Calculated properties

Within r2SCAN+rVV10, Tb2TeSe2 in Immm is found to have an atomic volume of 32 Å3/atom.
Am2AtBr3 in P6_3mc was studied in r2SCAN+rVV10, where its atomic volume equals 37 Å3/atom.
Y2PtAu in Amm2 was studied in r2SCAN meta-GGA, where its atomic volume equals 23 Å3/atom.
Within r2SCAN meta-GGA, Ba2PdPtSn4 in Amm2 is found to have an atomic volume of 28 Å3/atom.
La6Sn2CN in Fm-3m was studied in r2SCAN meta-GGA, where its atomic volume equals 28 Å3/atom.
RuIrF6 in R-3 was studied in r2SCAN meta-GGA, where its atomic volume equals 12 Å3/atom.
MoNiIr2 in I4/mmm was studied in r2SCAN meta-GGA, where its atomic volume equals 14 Å3/atom.
Within r2SCAN meta-GGA, La9Y2Sc in P4/mmm is found to have an atomic volume of 37 Å3/atom.
Within r2SCAN+rVV10, K2YUS4 in P2/m is found to have an atomic volume of 26 Å3/atom.
Within r2SCAN meta-GGA, TlBiCd2O6 in P2_1/c is found to have an atomic volume of 13 Å3/atom.
Na2BiPuO6 in R3 was studied in r2SCAN meta-GGA, where its atomic volume equals 14 Å3/atom.
Within r2SCAN meta-GGA, MnCr2Se2S2 in F-43m is found to have an atomic volume of 20 Å3/atom.
SrIr2In8 in Pbam was studied in r2SCAN meta-GGA, where its atomic volume equals 23 Å3/atom.
Within r2SCAN meta-GGA, Cu2GaSbS4 in Pmn2_1 is found to have an atomic volume of 21 Å3/atom.
Within r2SCAN+U+rVV10, Rb2WSCl5 in I4mm is found to have an atomic volume of 27 Å3/atom.
NaCuS4O14 in P2_1/c was studied in r2SCAN meta-GGA, where its atomic volume equals 14 Å3/atom.
Cu4AgZn8 in I4/mmm was studied in r2SCAN meta-GGA, where its atomic volume equals 14 Å3/atom.
Within r2SCAN+U, BaMoOF4 in Pbcm is found to have an atomic volume of 15 Å3/atom.
Nb3Ir in Pm-3n was studied in r2SCAN meta-GGA, where its atomic volume equals 17 Å3/atom. In experiments on it, the volume is 16.89 Å³/atom (diffraction).
BaMgAs2 in I4/mmm was studied in r2SCAN+rVV10, where its atomic volume equals 27 Å3/atom.
Cs2CaTa6Cl18 in R-3 was studied in r2SCAN meta-GGA, where its atomic volume equals 25 Å3/atom.
ScCoIr2B2 in Cmmm was studied in r2SCAN meta-GGA, where its atomic volume equals 12 Å3/atom.
Within r2SCAN+rVV10, K2HgHCl5 in Cmc21 is found to have an atomic volume of 25 Å3/atom.
SrPd3Bi2 in C2/m was studied in r2SCAN meta-GGA, where its atomic volume equals 23 Å3/atom.
Sr14Fe14O39 in P1 was studied in r2SCAN+U, where its atomic volume equals 12 Å3/atom.
Within r2SCAN+rVV10, C10H6ClNO in P2_1/c is found to have an atomic volume of 10 Å3/atom.
CuP2Se6 in C2/c was studied in r2SCAN+rVV10, where its atomic volume equals 24 Å3/atom.
Rh2BiSb in P-6m2 was studied in r2SCAN meta-GGA, where its atomic volume equals 20 Å3/atom.
Na2LiCeF8 in P2/m was studied in r2SCAN meta-GGA, where its atomic volume equals 13 Å3/atom.
Ni7AlGe2 in I4/mmm was studied in r2SCAN meta-GGA, where its atomic volume equals 12 Å3/atom.
Ag2AuTe3 in Immm was studied in r2SCAN meta-GGA, where its atomic volume equals 25 Å3/atom.
Within r2SCAN meta-GGA, chromium monosilicide in P4/nmm is found to have an atomic volume of 12 Å3/atom. When CrSi (P213) is measured, the volume is 12.33 Å³/atom (diffraction).